Simulation summary

HSE06+D3 gives spinel Mn ferrite (remark: D3 may have made this false) an elastic tensor component C33 of 239 GPa, an elastic tensor component C44 of 89.2 GPa and an elastic tensor component C66 of 89.2 GPa.
MS2 gives L12 ZrRh₃ [Pm3̄m] an atomic volume of 15.0 Å3/atom. Experimentally, it has a volume of 15.06 Å³/atom (diffraction).
r2SCAN+D4 predicts that Na₂MnGe₂Se₆ [I4/mcm] has a Mn spin moment of 4.29 μB.
vdW-DF3-opt2 predicts that cadmium ferrite (CdFe₂O₄) has a Fe spin moment of 3.54 μB.
DFT (LDA) predicts that D022 VPt₃ [I4/mmm] has a ΔEf of -0.47 eV per atom. Experimentally, VPt3 (I4/mmm) has a formation enthalpy of -110 kJ/mol (direct synthesis calorimetry at 1473 K).
optB88-vdW gives TlAgSe2 [P-31m] a net magnetic moment μ of 0.00 μB/atom.
optB86b-vdW predicts that B20 RuGe has an atomic volume of 14.4 Å3/atom.
DFT-PBE predicts that PrB6 [Pm-3m] has a ΔEf of -0.48 eV per atom.
r2SCANh predicts that rutile magnesium fluoride [P4₂/mnm] has a unit-cell parameter a of 4.609 Å and a c lattice constant of 3.038 Å. In experiments on MgF2 (P42/mnm), a = 4.63, c = 3.05 Å (tetragonal, 298 K).
an optimally tuned hybrid with spin-orbit coupling predicts that 1T-platinum(IV) sulfide (r2SCAN+rVV10 optimized structure) has a computed smallest direct band-gap energy Eg,dir of 1.46 eV.
LC-ωPBE gives CsBi3Se5 [Pnma] (on the r2SCAN+rVV10 structure) a computed E_gap of 5.39 eV.
DFT-PBE gives NaCl-type lanthanum monosulfide a ΔEf of -2.17 eV per atom. As measured, it has a formation enthalpy of -456 kJ/mol (298 K).
DFT-PBEsol predicts that hcp Zn [P63/mmc] (remark: the same as without the splitting, since it has no polar mode) has a NAC-corrected ω_max at Γ of 159 cm^-1.
revPBE+D3 predicts that B2 CoAl [Pm-3m] has a Co spin moment of 0.00 μB.
PBE+D3 predicts that chalcopyrite copper aluminum sulfide has a unit-cell parameter a of 5.266 Å and a c lattice constant of 10.442 Å. In the lab, it shows a = 5.323, c = 10.44 Å (chalcopyrite, 298 K).
PBEsol with Hubbard-I f levels predicts that europium diselenide (EuSe₂) [I4/mcm] (r2SCAN+rVV10 optimized structure) (remark: probably, if the other bands' is wider than in PBEsol) has a computed E_gap of 1.10 eV.